First-principles data

## ordered WS0.25Te1.75 (space group P3m1, #156)
HSEsol results
calculated maximum bandgap in the neighbourhood of the Fermi energy: 0.458 eV
calculated gap between the highest occupied and lowest unoccupied levels: 0.458 eV

## Al3PAs2 (space group Pm), Te substituting for P (site 1 of 2), 1 in 8
r2SCAN+D3(BJ)+SOC results
calculated maximum bandgap in the neighbourhood of the Fermi energy: 1.592 eV
calculated gap between the highest occupied and lowest unoccupied levels: 0.000 eV

## orthorhombic zinc silicon nitride (space group Pna21, #33), Sn_Si, 1/8 substitution
DD-RSH-CAM results
calculated maximum bandgap in the neighbourhood of the Fermi energy: 5.075 eV
calculated gap between the highest occupied and lowest unoccupied levels: 5.075 eV

## Ag3 As2 O8 Sc1 (space group C2/m, #12), S_O (site 1 of 3), 1/16 substitution
r2SCAN results
calculated maximum bandgap in the neighbourhood of the Fermi energy: 1.292 eV
calculated gap between the highest occupied and lowest unoccupied levels: 1.292 eV

## La2Ti2O7 (space group C2/m), neutral Ti vacancy, 33-atom cell
DD-r2SCANH results
calculated maximum bandgap in the neighbourhood of the Fermi energy: 4.708 eV
calculated gap between the highest occupied and lowest unoccupied levels: 4.708 eV
measured: undoped La2Ti2O7 (monoclinic perovskite, P21): band gap = 3.8 eV

## Pb8S7Se (space group Cmmm), Cl substituting for S (site 2 of 3), 1 in 14
r2SCAN results
calculated maximum bandgap in the neighbourhood of the Fermi energy: 0.590 eV
calculated gap between the highest occupied and lowest unoccupied levels: 0.000 eV

## wurtzite-derived beryllium silicon nitride, Cu_Si, 1/8 substitution
HSE06 results
calculated maximum bandgap in the neighbourhood of the Fermi energy: 4.342 eV
calculated gap between the highest occupied and lowest unoccupied levels: 1.743 eV
total magnetization of the cell: 3 μ_B
highest spin moment of any atom: 0.840 μ_B

## wurtzite CdTe (space group P63mc), Sn substituting for Cd, 1 in 18
HSE06+SOC results
calculated maximum bandgap in the neighbourhood of the Fermi energy: 1.032 eV
calculated gap between the highest occupied and lowest unoccupied levels: 1.032 eV
measured: CdTe (P63mc): band gap = 1.47 eV (film, UV-Vis absorption)

## Cs1 Ir1 O4 Rb2 (space group I-4m2, #119), N_O, 1/16 substitution
HSE06 results
calculated maximum bandgap in the neighbourhood of the Fermi energy: 1.667 eV
calculated gap between the highest occupied and lowest unoccupied levels: 1.667 eV
total magnetization of the cell: 7 μ_B
highest spin moment of any atom: 0.972 μ_B

## Ba1 Mn2 O14 Si4 Sr2 (space group C2, #5), neutral V_Si (site 2 of 2), cell size N_atoms = 46
HSE06 results
remark: doubtful
calculated maximum bandgap in the neighbourhood of the Fermi energy: 2.019 eV
calculated gap between the highest occupied and lowest unoccupied levels: 2.019 eV
total magnetization of the cell: 12 μ_B
highest spin moment of any atom: 3.455 μ_B

## Ga4 Ge1 N6 Zn1 (space group Cm, #8), B_Ga (site 1 of 2), 1/12 substitution
DD-r2SCANH results
calculated maximum bandgap in the neighbourhood of the Fermi energy: 3.095 eV
calculated gap between the highest occupied and lowest unoccupied levels: 3.095 eV

## MgCd4ZnTe6 (space group P3m1)
r2SCAN+rVV10 results
calculated maximum bandgap in the neighbourhood of the Fermi energy: 1.302 eV
calculated gap between the highest occupied and lowest unoccupied levels: 1.302 eV

## ferroelectric lithium niobate (space group R3c, #161)
TM results
calculated maximum bandgap in the neighbourhood of the Fermi energy: 3.674 eV
calculated gap between the highest occupied and lowest unoccupied levels: 3.674 eV
measured: optical gap = 3.8 eV (single crystal, approximate, absorption edge at 330 nm)

## CrAlF6 (space group R-3)
N12 results
calculated maximum bandgap in the neighbourhood of the Fermi energy: 2.245 eV
calculated gap between the highest occupied and lowest unoccupied levels: 2.245 eV

## Ga2TeS, neutral Ga vacancy (next to 1 Ga, 2 S and 1 Te) in a sheet, 32-atom cell
LDA results
remark: doubtful: the moment doesn't fit the electron count, so bands are partly filled on this k-mesh
calculated maximum bandgap in the neighbourhood of the Fermi energy: 1.222 eV
calculated gap between the highest occupied and lowest unoccupied levels: 0.000 eV

## Ag2 Se3 Sn1 (space group Fdd2, #43), Cd_Ag (site 1 of 3), 1/8 substitution
HSE06 results
calculated maximum bandgap in the neighbourhood of the Fermi energy: 0.349 eV
calculated gap between the highest occupied and lowest unoccupied levels: 0.000 eV
measured: undoped Ag2 Se3 Sn1 (phase not stated): band gap = 0.81 eV (293 K, photoelectric gap, photoconductivity)